Calculated properties

HSE06@PBE gives NaLiTaNbO6 (C2, no. 5) a calculated band gap of 5.9 eV. DFT (PBE) predicts that Ge substituting for Al in Ta5Al2C3 (R-3m) (25% Ge) has an electronic DOS in a window of about ±0.4 eV centered on the Fermi energy of 0.311 states/eV per atom. DFT (PBE) gives a (0001)-oriented surface of 4H-germanium (6.7 Å film, hydrogen-capped) an excess energy per unit surface area vs. the bulk and free H2 molecules of 0.270 J m-2. r2SCAN meta-GGA predicts that rutile titanium(IV) oxide has a calculated band gap of 2.2 eV. When it is measured, the band gap is 3.0 eV (rutile, bulk). vdW-DF2 predicts that Sn2Si9Ge (Fmm2) has a hole effective mass m_h* harmonically averaged over directions of 0.266 m₀. PBE+D3(BJ) predicts that bismuth sulphide (C2/m, no. 12) has an arithmetic mean of the Voigt and Reuss shear moduli of 23.74 GPa and an aggregate Young's modulus Y (VRH) of 58.69 GPa. Experiment gives Bi2S3 (Pnma) a Young's modulus of 41.5 GPa. r2SCAN+D3(BJ)-ATM predicts that ReMo3S3Se2Te3 (Cm, no. 8) (remark: doubtful: it includes the strain energy of another functional's geometry) has a heat of formation of -0.5 eV per atom. MACE-MPA-0 (machine-learned potential) predicts that CoNiSi4 (P4/mmm) has a heat of formation of -0.4 eV per atom. r2SCAN+D3(BJ) gives NbMoW2Se8 (Pmm2) a mean atomic volume of 21 A^3/atom. DFT (PBE) predicts that NaAlGe (P4/nmm, no. 129) (remark: doubtful: it includes the strain energy of another functional's geometry) has a heat of formation of -0.2 eV per atom. DFT (PBEsol) predicts that TiTa2Al9 (Fmmm) has a unit-cell parameter a of 5.408 Å, a unit-cell parameter b of 8.529 Å, a c lattice constant of 16.21 Å, a calculated density of 5.796 g/cm^3, a nearest-neighbor distance averaged over all atoms of 2.694 Å and an average distance from Ti to its 12 nearest neighbors of 2.804 Å. DFT (PBEsol) gives HgInGaTe4 (I-4, no. 82) a heat of formation of -0.3 eV per atom. PBE+D3(BJ) gives a neutral gallium antisite on the indium site in ordered In0.5Ga0.5S (P63mc, no. 186) (under +1.5% of biaxial strain in the (0001) plane, 32-atom cell, from the pure elements) a ΔE_f of -0.3 eV. MACE-MPA-0 (machine-learned potential) gives a (11-20)-oriented surface of 4H-zinc monosulfide (P63mc, no. 186) (5.8 Å film) an E_surf of 0.4 J m-2. PBE+D3 predicts that the (110) surface of stishovite (SiO2) (P42/mnm) (12.0 Å film) has an ionisation energy of 8.0 eV. When SiO2 (amorphous) is measured, the ionisation energy is 9.4 eV. DFT-LDA predicts that a two-dimensional structure of 3R-moly disulfide (1 layer) has an electron affinity (EA) of 4.4 eV. Experiment gives MoS2 (P63/mmc) an electron affinity of 4 eV. DFT (PBEsol) predicts that Sc2MgO4 (Fd-3m, no. 227) has an average ε_∞ of 4.030, a directionally averaged long-wavelength refractive index of 2.007 and an extraordinary minus ordinary refractive index of 0.000. DFT (PBEsol) gives a neutral oxygen monovacancy (site 1 of 2) in Li2TaNbO6 (R3, no. 146) (40-atom cell) a mean radial shift ⟨Δr⟩ of the defect's first neighbours (negative if inward) of 0.053 Å and a maximum host-atom displacement Δr_max of 0.129 Å. DFT-LDA gives the (010) surface of Al5P3As2 (Imm2) (9.8 Å film) (remark: doubtful: it includes the strain energy of another functional's geometry) an E_surf of 1.0 J m-2. r2SCAN meta-GGA gives neutral boron in an interstitial position in NbWMoSi6 (Fmm2, no. 42) (27-atom cell) a maximum host-atom displacement Δr_max of 0.253 Å. HSE06 hybrid DFT predicts that a two-dimensional structure of BiSbSTe2 (R3m, no. 160) (2 layers) (remark: doubtful) has an ionisation energy of 6.3 eV. DFT (PBE) gives MoWHO5 (Cm, no. 8) (close pair) a shortest H–H distance of 2.474 Å. DFT (PBE) gives a (11-20)-oriented surface of LiNbS3 (R3c, no. 161) (6.3 Å film) a nearest-neighbor distance averaged over all atoms of 2.327 Å, a geometric slab thickness excluding atomic radii of 5.458 Å and a shortest nearest-neighbor distance of 2.204 Å. DFT (PBEsol) predicts that a (110) film of Li (about 11 Å thick, with Sc for the outermost Li) has a work function of 3.1 eV. DFT-LDA gives a chlorine atom occupying a sulfur lattice site (site 1 of 6) in ordered Cd0.5Hg0.5S (Cm, no. 8) (8.33% Cl) a unit-cell parameter a of 21.42 Å, a unit-cell parameter b of 4.140 Å, a c lattice constant of 6.768 Å, an average nearest-neighbor distance at the 4-coordinate dopant site of 2.753 Å and a ΔV_atom/V_atom of 2.309 %. DFT (PBE) gives HInO2 (Pmn21, no. 31) a mean atomic volume of 10 A^3/atom. In the lab, HInO2 (Pmn21) shows a volume of 9.80 Å³/atom (diffraction). PET-OMAD-S (machine-learned potential) predicts that a (100)-oriented surface of ordered Nb0.5Ta0.5 (Cmmm, no. 65) (9.8 Å film) has an E_surf of 2.6 J m-2. PW91 gives SnGeSi (C2/m, no. 12) (remark: doubtful: it includes the strain energy of another functional's geometry) a heat of formation of 0.1 eV per atom. DFT (PBEsol) gives a (001)-oriented surface of TiGeSi (C2/c, no. 15) (10.7 Å film) (remark: doubtful: it includes the strain energy of another functional's geometry) an E_surf of 1.9 J m-2. DFT (PBE) gives a (100)-oriented surface of Zr3Ga2 (P4/mbm, no. 127) (10.9 Å film) a work function of 3.3 eV. r2SCAN meta-GGA predicts that ordered W0.5Mo0.5Te2 (Cm, no. 8) (remark: doubtful: it includes the strain energy of another functional's geometry) has a heat of formation of -0.2 eV per atom. DFT (PBE) predicts that a (11-20)-oriented surface of lanthanum yttriate (P-3m1, no. 164) (3.8 Å film) has an electron affinity (EA) of 0.8 eV.